Computed values

The (11-1) facet of Sc5O6 (space group No. 12) was studied in r²SCAN+rVV10, where its surface energy equals 1.5 J/m².

greenockite (CdS) was studied in G0W0 from r²SCAN (with r²SCAN's spin-orbit coupling added), where its calculated smallest direct gap from G0W0 with spin-orbit coupling equals 2.47 eV and its calculated energy of the minimum direct gap above Eg in G₀W₀ with SO coupling equals 0.00 eV.

Within r²SCAN, without spin-orbit coupling, over all directions, Ag8Cd16Al7SbS32 (space group No. 121) is found to have an electron effective mass m* of 0.27 mₑ.

Within r²SCAN+rVV10, Bi8SnGe7Se20 (space group No. 156) is found to have a calculated bandgap of 0.6 eV.

RbLiZn2O3 (space group No. 136) was studied in r²SCAN+rVV10, where its ρ_calc equals 5.03 g/cc, its decomposition energy (negative if stable) equals -15 meV atom⁻¹ and its energy of cohesion equals 3.78 eV/atom.

Sr2BeO3 (space group No. 64) was studied in r2SCAN, where its formation enthalpy equals -3.0 eV/atom.

The (0001) facet of Hf5ZnSb3 (space group No. 193) was studied in r2SCAN, where its surface energy equals 1.6 J/m².

Within r2SCAN, the (11-20) surface of Ti2Co3Sn2 (space group R3m) (slab: large) is found to have a r²SCAN ΔE_ads(F) of -2.161 eV.

CoRh2Pb3 (space group No. 51) was studied in r2SCAN, where its elongation ratio of the Wulff shape equals 1.02, its particle flatness (Wulff model) equals 1.14, its average surface energy of the equilibrium crystal shape equals 0.867 J/m², its ΔEf (5 nm particle) equals 0.173 eV/atom and its sphericity of the Wulff shape equals 0.94.

Within r2SCAN, HfTaB2 (space group No. 38) is found to have a bulk elastic modulus of 245 GPa.

AgIn16Ga15Sb32 (space group No. 119) was studied in r²SCAN+rVV10, where its bulk elastic modulus equals 50 GPa.

Ga8AsP7Se32 (space group No. 23) was studied in HSE06, where its calculated SOC-corrected band gap equals 2.04 eV.

Within HSE06, IO3 (space group No. 2) is found to have a calculated bandgap of 3.5 eV.

Within r2SCAN, the (110) facet of Cr3Ni7 (space group No. 12) is found to have a surface energy of 2.6 J/m².

Within r2SCAN, Ni2PtGa (space group No. 123) is found to have a volume of 12 Å3/atom.

ordered MgSe0.2S0.8 (space group No. 166) was studied in r²SCAN+rVV10, where its ρ_calc equals 3.04 g/cc, its decomposition energy (negative if stable) equals 8 meV atom⁻¹ and its energy of cohesion equals 4.05 eV/atom.

RuO2 (space group Pa-3) was studied in r2SCAN, where its bulk elastic modulus equals 267 GPa. Measurements on RuO2 (Pa-3) find a bulk modulus of 399 GPa (cubic Pa-3).

Within r²SCAN+rVV10, LiPtSb2 (space group No. 164) is found to have a volume of 21 Å3/atom.

The (10-10) facet of Sc5Ge3 (space group No. 193) was studied in PBEsol, where its surface energy equals 1.6 J/m².

Within r2SCAN, BiSc3S6 (space group P21/m) is found to have a magnetic moment of 0.0 μB/atom.

The (021) facet of D0a MoNi3 (spin-paired calculation) was studied in r²SCAN+rVV10, where its surface energy equals 2.9 J/m².

ZnFeGaO4 (space group No. 74) was studied in r2SCAN, where its formation enthalpy equals -1.8 eV/atom.

Within r2SCAN, Y16CrSe15S16 (space group No. 8) is found to have a ρ_calc of 4.66 g/cc, a decomposition energy (negative if stable) of 36 meV atom⁻¹, an energy of cohesion of 5.18 eV/atom and a density of states at the Fermi level of 0.04 per eV per atom.

LaPO (space group No. 63) was studied in r2SCAN, where its formation enthalpy equals -2.5 eV/atom.

Within r2SCAN, interstitial F in Ti2GeSi3 (space group C2221) is found to have a binding energy of an extra fluorine atom to the host lattice of 0.68 eV, an effective volume of one added fluorine atom of 15.0 Å^3 and a change in total magnetization of the cell upon insertion of one F atom of 0.00 μ_B.

The (11-22) surface of PbSb2O6-type SrSb2O6 (space group P-31m) was studied in r2SCAN, where its surface energy equals 1.1 J/m².

Within r2SCAN, Co5Al6 (space group Immm) is found to have a ρ_calc of 5.67 g/cc, a decomposition energy (negative if stable) of 48 meV atom⁻¹, an energy of cohesion of 4.56 eV/atom and a density of states at the Fermi level of 0.31 per eV per atom.

Within r²SCAN+rVV10, cubic antiperovskite K3OI is found to have a formation enthalpy of -1.4 eV/atom.

The (100) facet of ZnBe3Te4 (space group No. 215) was studied in the study of adsorption in HSE06+D4 (starting from r²SCAN+rVV10's structures), where its CO adsorption energy (HSE06+D4) equals -0.71 eV.

Ag2HgSiSe4 (space group No. 82) was studied in r2SCAN, where its volume equals 26 Å3/atom.

pyrochlore Y2Ti2O7 (space group Fd-3m) was studied in PBEsol, where its bulk elastic modulus equals 200 GPa. As measured, Y2Ti2O7 (Fd-3m) has a bulk modulus of 170.7 GPa (single crystal, resonant ultrasound spectroscopy).

Within r2SCAN, Hf2CoCuSn2 (space group No. 115) is found to have a shear modulus G of 80 GPa and an elastic modulus of 200 GPa.